Computed values

At the r²SCAN level, a (010) slab of SrMg5In6 (~7 Å slab cut parallel to {110} of the tetragonal parent structure, with Ga occupying the outermost In sites) shows a WF of 3.8 eV.
According to PBEsol+DMFT, Hf-site Nb (site 1 of 3) in Hf3VN4 [R-3m, No. 166] (x_Nb = 5.56%) has a largest paramagnetic-state d-shell local moment at long times of 0.710 Bohr magnetons and a largest instantaneous d-electron local moment of 1.868 Bohr magnetons.
According to SOGGA, a (010) slab of MgLu2TiO6 [P2_1/c, No. 14] (t_film = 11.1 Å) (remark: doubtful: it includes the strain energy of another functional's geometry) has a specific surface energy of 1.4 J/m2.
At the PBEsol level, a (010) slab of V9Ir [C2/m, No. 12] (t_film = 6.3 Å) shows a DOS near E_F (about ±0.2 eV) of 1.380 states/eV per atom.
At the PBEsol level, a (11-20) slab of SrInAlGe2 [P3m1, No. 156] (t_film = 8.7 Å) shows a specific surface energy of 0.7 J/m2.
At the PET-OMat-S+D3(BJ) (machine-learned potential) level, Se-site N (next to 2 Pd and 1 Sn) in PdSnSe4 [C2/m, No. 12] (on 1 of 24 sublattice sites) shows a substitution energy of 3.2 eV.
When Ga0.25Al0.75N (alloy, wurtzite, P63mc) is measured, the band gap is 5.25 eV (film, 300 K, deep-UV photoluminescence). According to r²SCAN, Ga-site B in ordered Ga0.25Al0.75N [Cc, No. 9] (on 1 of 4 sublattice sites) has a calculated largest spacing between adjacent energy levels near the Fermi level of 3.816 eV and a calculated E_LUMO − E_HOMO of 3.816 eV.
According to BLYP, Ga substituting for Pt in CsHPtF6 [C2] (1 in 4) has a net spin magnetic moment per cell of 1 Bohr magnetons and a largest local magnetic moment (spin contribution) of 0.198 Bohr magnetons.
At the r²SCAN level, Au-site Ag (next to 12 Au) in NiAu3 [P4/mmm, No. 123] (on 1 of 24 sublattice sites) shows a substitution energy of -0.2 eV.
At the PET-OMat-S (machine-learned potential) level, La-site Hf in LaRh2PtB [P2/m, No. 10] (on 1 of 6 sublattice sites) shows a substitution energy of -0.1 eV.
According to PBEsol+DMFT, MnGaGe [P4/nmm, No. 129] has a largest paramagnetic-state d-shell local moment at long times of 1.827 Bohr magnetons and a largest instantaneous d-electron local moment of 2.520 Bohr magnetons.
According to DD-PBE0, Pt-site Hf in pyrite platinum dinitride (on 1 of 8 sublattice sites) has a calculated largest spacing between adjacent energy levels near the Fermi level of 0.917 eV and a calculated E_LUMO − E_HOMO of 0.917 eV.